Simulation summary

the barium manganese bismuth oxide Ba3MnBi2O9 (No. 164) was studied in TM, where its volume per atom equals 14.9 Å³/atom.
Within MACE-MPA-0 (machine-learned potential), Co2PtAl3 (Cmmm) (remark: doubtful: it relaxed to a cell whose proportions differ from the given one's by over 8%) is found to have a volume per atom of 12.7 Å³/atom.
V5CrRu4 (P4/mmm) was studied in optPBE-vdW, where its volume per atom equals 13.4 Å³/atom.
Within PET-MAD-S 1.6 (machine-learned potential), MoB (I41/amd) is found to have a volume per atom of 10.3 Å³/atom. In experiments on MoB (I41/amd), the volume is 10.23 Å³/atom (diffraction).
Within DFT-HSE06, the potassium nickel lead oxide K2NiPbO4 (No. 10) is found to have a calculated E_gap of 2.46 eV.
the lead tin sulfide Pb3SnS4 (No. 123) (Pm-3m ordered phase) was studied in DFT-r2SCAN, where its mass density equals 6.882 g cm⁻³ and its ⟨dNN⟩ equals 2.966 Å.
Cr7Ga3 (C2/m) (+3% uniaxial strain along [010]) was studied in PBEsol+DMFT, where its largest persistent d-electron local moment in the paramagnet equals 0.943 μ_B, its largest instantaneous d-electron local moment equals 2.269 μ_B and its effective mass enhancement equals 1.682.
the rubidium praseodymium sulfide RbPrS2 (No. 166) was studied in SevenNet-0 (machine-learned potential), where its volume per atom equals 30.4 Å³/atom. When RbPrS2 (R-3m) is measured, the volume is 29.44 Å³/atom (293 K, diffraction).